Computed values

Zr2Ag [I4/mmm, No. 139]
functional: LDA
a: 3.164 Å
c lattice constant: 11.950 Å
lab value: a = 3.246, c = 12.004 Å (MoSi2 type)

cubic SrTiO3 [Pm-3m, No. 221]
functional: LDA
remark: of the electrons alone, at long wavelengths
refractive index: 2.51
birefringence Δn: 0.000
lab value: refractive index 2.409 (cubic, at 589 nm, synthetic); SrTiO3 (phase not stated): size of the birefringence 0.0024 (single crystal, fully 18O-substituted, approximate low-temperature maximum, under 1.40 kV/cm along [110], rotating analyzer)

GdNi [Cmcm, No. 63]
functional: HSE06+D3
volume per atom: 19 Å^3/atom
lab value: volume 20.66 Å³/atom (diffraction)

Na2Ti3O7 [P21/m]
functional: r2SCAN
remark: the highest polar mode's
zone-centre transverse optical phonon frequency: 910 cm⁻¹

ErPdSb [F-43m, No. 216]
functional: PBE
remark: 4f levels left out
theoretical smallest direct gap: 0.73 eV

Sr2SnS3F2 [Pnma, No. 62], structure from r2SCAN relaxation
functional: G₀W₀@r²SCAN, plus r²SCAN's shift by spin-orbit coupling
theoretical smallest direct gap: 3.92 eV

BiSeI [Pnma, No. 62], after r2SCAN+rVV10 structural relaxation
functional: HLE17
theoretical smallest direct gap: 1.97 eV
lab value: BiSeI (Pnma): smallest direct gap 1.39 eV (film, room-temperature photoluminescence peak)

zincblende GaN
functional: r²SCAN+D3
a: 4.485 Å
lab value: a = 4.5 Å (cubic)

palladosilicide (Pd2Si)
functional: AM05
total magnetic moment per atom: 0.0 μB per atom

PbHfO3 [Pbam]
functional: r²SCANh
theoretical smallest direct gap: 3.91 eV
lab value: band gap 3.4 eV (perovskite, optical measurement)

1T-NiTe2 [P-3m1]
functional: revPBE+D3
remark: D3 may have made this false
total magnetic moment per atom: 0.0 μB per atom

crednerite (CuMnO2)
functional: B3LYP, Reuss's bound, as under hydrostatic pressure
compression modulus: 84 GPa
lab value: bulk modulus 116 GPa (monoclinic distorted delafossite, powder, synchrotron XRD in diamond anvil cell)